When BaPb3O4 (P-62c) is calculated with r2SCAN+rVV10, the volume is 20.3 Å³/atom. When TlHf$_{3}$ (I4/mmm) is calculated with r²SCAN, the volume is 21.8 Å³/atom. When β-germanium monotelluride is calculated with r2SCAN+rVV10, the volume is 26.5 Å³/atom. As measured, it has a volume of 26.81 Å³/atom (diffraction). We ran r²SCAN on Nb5Re (Cmmm) and found that its volume is 17.3 Å³/atom. When RhCo$_{15}$Ba$_{16}$O$_{48}$ (P$\bar{1}$) is calculated with r2SCAN+U, the volume is 13.4 Å³/atom. When Sn$_{15}$Be$_{16}$PdAs$_{32}$ (P$\bar{4}$) is calculated with r²SCAN, the volume is 22.0 Å³/atom. We ran r²SCAN on Pt$_{4}$Co (I4/mmm) and found that its volume is 14.5 Å³/atom. We ran LDA on AlTi$_{3}$N (Cmcm) and found that its volume is 13.2 Å³/atom.